Computed values

Hf$_{3}$TiS$_{4}$Se$_{4}$ (P$\bar{3}$m1) was studied in rev-vdW-DF2, where its calculated band-gap energy equals 0.00 eV. MoO3 (Cmcm) was studied in r²SCAN+rVV10, where its V/N equals 12.3 Å3/atom. Measurements on MoO3 (Pnma) find a volume of 12.69 Å³/atom (diffraction). Within PBEsol, 36H-silicon carbide (P3m1) ((0001) plane strained biaxially by -0.5%) is found to have a strain along the (0001) plane normal of 0.109 %. Within r²SCAN, CoSn (Pm$\bar{3}$m) is found to have a net magnetization of 0.50 μB per atom. Within PET-MAD-S 1.6 (machine-learned potential), BeCdHgTe$_{3}$ (Cm) (remark: without LO-TO splitting) is found to have a highest-frequency Γ mode without LO–TO splitting of 426 cm^-1. Within HSE06+D3(BJ), HfGeSeTe$_{3}$ (Cmc2$_{1}$) (at a pressure of 2 GPa) is found to have a calculated lowest direct bandgap of 0.865 eV. Within PBEsol, Zr$_{3}$Ir$_{4}$Ge$_{4}$ (Immm) is found to have a density of electronic states g(E) within roughly 0.4 eV on either side of the Fermi level of 0.483 states/eV per atom. bismuth selenobromide (P2$_{1}$/m) was studied in r²SCAN+D3(BJ), where its calculated lowest direct bandgap equals 1.833 eV. As measured, BiSeBr (Pnma) has a smallest direct gap of 1.54 eV (film, room-temperature photoluminescence peak). Within PET-MAD-S 1.6 (machine-learned potential), Pb$_{2}$GeTe$_{3}$ (Immm) is found to have a lowest ω$_{opt}$(Γ) (< 0 if imaginary) of -101.8 cm^-1. LiNaPb$_{2}$Cl$_{6}$ (R3) (25% unlike-species pairs, R3 ordering) was studied in HSE06, where its calculated band-gap energy equals 4.62 eV. V$_{4}$C$_{2}$AsSe (P$\bar{6}$m2) was studied in MACE-MPA-0 (machine-learned potential), where its K$_{0}$ equals 158 GPa. Within rVV10, Ge$_{2}$Cu$_{3}$ZnO$_{6}$ (P4mm) is found to have a V/N of 13.9 Å3/atom. SnMo$_{2}$S$_{4}$Te$_{2}$ (P3m1) was studied in rev-vdW-DF2, where its calculated band-gap energy equals 0.00 eV. CsLiHg$_{4}$Bi$_{2}$ (P3m1) was studied in revTPSS, where its density of electronic states g(E) within roughly 0.2 eV on either side of the Fermi level equals 0.299 states/eV per atom. Y$_{3}$RuTl$_{3}$Ge$_{2}$ (P$\bar{6}$2m) was studied in PET-MAD-S 1.6 (machine-learned potential), where its lowest ω$_{opt}$(Γ) (< 0 if imaginary) equals 71.64 cm^-1. Within PBEsol, Sc$_{2}$ZnSb$_{4}$ (P$\bar{4}$m2) (+1.6% biaxial (001) strain at constant perpendicular cell length) is found to have a mean in-plane stress σ$_{∥}$ (positive = tensile) of 2.594 GPa. Within rev-vdW-DF2, ZrSeTe (P$\bar{1}$) (with the lattice vectors of ReSeTe) is found to have a density of electronic states g(E) within roughly 0.4 eV on either side of the Fermi level of 0.418 states/eV per atom. WMo$_{3}$Se$_{8}$ (P$\bar{6}$m2) ((0001) plane strained biaxially by -2%) was studied in MACE-MPA-0+D3(BJ) (machine-learned potential), where its strain-induced change in total energy equals 11.45 meV/atom and its mean in-plane stress σ$_{∥}$ (positive = tensile) equals -4.689 GPa. ZrPt$_{2}$Si$_{2}$ (I4/mmm) was studied in PBEsol, where its lowest ω$_{opt}$(Γ) (< 0 if imaginary) equals -57.24 cm^-1. Within HSE06, CrIr7 (Fm-3m) (-1.5% biaxial strain in the (111) plane) is found to have a density of electronic states g(E) within roughly 0.2 eV on either side of the Fermi level of 0.664 states/eV per atom, a degree of spin polarisation around E$_{F}$ of 5.96 %, a maximum local spin moment of 2.994 μ_B, a strain-induced change in total energy of 16.08 meV/atom and a mean in-plane stress σ$_{∥}$ (positive = tensile) of -12.58 GPa. Within HSE06, RuCu$_{4}$Au$_{4}$ (I4/mmm) is found to have a calculated band-gap energy of 0.00 eV. Pt$_{7}$Cu (Fm$\bar{3}$m) ((001) plane strained biaxially by +3%) was studied in N12-SX, where its density of electronic states g(E) within roughly 0.2 eV on either side of the Fermi level equals 0.712 states/eV per atom. Within rVV10, Cu5Al3 (P3m1) is found to have a V/N of 13.6 Å3/atom. Within PBEsol, Ni$_{12}$In$_{2}$AlGa (I4/mmm) is found to have a ΔH$_{f}$ of -0.23 eV atom⁻¹. Within PBEsol, YScN2 (R-3m) is found to have a V/N of 12.7 Å3/atom. Within SevenNet-l3i5 (machine-learned potential), Li$_{3}$AcBi$_{2}$ (P$\bar{3}$m1) is found to have a lowest ω$_{opt}$(Γ) (< 0 if imaginary) of 42.99 cm^-1. Within PBEsol+DMFT, Ta$_{3}$MoN$_{2}$ (P3m1) is found to have a largest local d moment surviving at long times in the paramagnet of 0.129 μ_B, a maximum equal-time d-shell moment of 1.777 μ_B and a QP mass enhancement of 1.062. Within PET-OMat-S (machine-learned potential), Pt3Pd4Sn (C2/m) is found to have a Hill shear modulus of 41.20 GPa, a modulus of elasticity (Hill average) of 115.0 GPa, a Poisson's ratio (Hill) of 0.395, an aggregate compressional wave velocity V$_{P}$ of 4.022 km/s, an isotropic aggregate V$_{S}$ of 1.674 km/s and a Debye temperature from elastic constants of 224.0 K. Au$_{3}$VSSe$_{3}$ (R3m) was studied in PBEsol (remark: doubtful), where its average electron effective mass equals 0.49 mₑ. Within SevenNet-l3i5 (machine-learned potential), VNiGe (P$\bar{6}$m2) is found to have a lowest ω$_{opt}$(Γ) (< 0 if imaginary) of 63.62 cm^-1. Within MACE-MPA-0 (machine-learned potential), ZrGe$_{2}$O$_{6}$ (P$\bar{3}$1m) is found to have a K$_{0}$ of 190 GPa. Within r²SCAN, Ti$_{2}$CrCN$_{2}$ (Fmm2) is found to have a calculated band-gap energy of 0.00 eV.